Within DFT-LDA, Cr<sub>3</sub>Ge (chromium germanide) (Pm-3n) ((001) biaxial strain, ε = -3%) is found to have a cell volume per atom of 10.7 Å³/atom.
Be<sub>2</sub>Hg<sub>4</sub>TeSe<sub>5</sub> (Cm) ((001) biaxial strain, ε = -1.5%) was studied in HSE, where its cell volume per atom equals 24.9 Å³/atom.
Within mBEEF, silver perrhenate (I-4) is found to have a cell volume per atom of 30.4 Å³/atom. In the lab, AgReO4 (I41/a) shows a volume of 14.18 Å³/atom (297 K, diffraction).
Nb<sub>4</sub>VCrC<sub>2</sub>N<sub>4</sub> (Cm) was studied in PET-OMat-S (machine-learned potential), where its cell volume per atom equals 10.4 Å³/atom.
LaYGaGe (lanthanum yttrium gallium germanide) (C2) was studied in MACE-MPA-0 (machine-learned potential), where its cell volume per atom equals 25.4 Å³/atom.
Within GGA-PBEsol, Sr<sub>2</sub>ZrAlO<sub>6</sub> (strontium zirconium aluminum oxide) (Fm-3m) is found to have a cell volume per atom of 12.4 Å³/atom.
Ba4PoTe3 (Pm-3m) (+1.6% biaxial strain in the (001) plane) was studied in r²SCAN, where its cell volume per atom equals 46.0 Å³/atom.
Within PET-OMat-S+D3(BJ) (machine-learned potential), wurtzite MgSe (P63mc) (+0.75% uniaxial strain along [1-100]) is found to have a cell volume per atom of 25.9 Å³/atom.